First-principles data

WZ aluminium arsenide; DFT-PBE; static dielectric constant: 12; vs measured: AlAs (zincblende, F-43m): static permittivity 10.1 (300 K)
wurtzite aluminium antimonide; DFT-PBEsol (remark: doubtful); static dielectric constant: 13; vs measured: AlSb (F-43m): static permittivity 11.21 (300 K, from infrared measurement)
cubic BAs in F-43m; DFT-PBEsol; static dielectric constant: 10
double perovskite Ba2ScNbO6; DFT-PBEsol; static dielectric constant: 51; vs measured: Ba2ScNbO6 (phase not stated): static permittivity 35.7 (ceramic, microwave)
rutile zinc difluoride in P42/mnm, No. 136; DFT-PBE; static dielectric constant: 8
tungsten disulphide in P63/mmc, No. 194, -1.5% uniaxial strain parallel to [1-100]; PBE+D3(BJ); static dielectric constant: 12
SiC in P3m1, +2.4% biaxial strain in the (10-10) plane; DFT-PBEsol; static dielectric constant: 11; vs measured: unstrained SiC (α, P63mc): static permittivity 9.7 (298 K)
delafossite copper(I) aluminate in R-3m, No. 166, -0.8% (0001) biaxial strain; DFT-PBEsol; static dielectric constant: 10; vs measured: unstrained CuAlO2 (R-3m): static permittivity 9.3 (single crystal, in the basal plane, infrared reflectance and fringe fit)
2H-copper(I) gallium oxide in P63/mmc, No. 194, +2% (0001) biaxial strain; DFT-PBE; static dielectric constant: 11
MgCdHgS3 in P3m1, No. 156; DFT-PBEsol (remark: doubtful); static dielectric constant: 12
Ga2ScN3 in P63mc, No. 186; DFT-PBE; static dielectric constant: 12
cubic strontium difluoride in Fm-3m, No. 225, at 2 GPa; DFT-PBE; static dielectric constant: 7; vs measured: SrF2 (fluorite, Fm-3m) at ambient pressure: static permittivity 6.5 (298 K)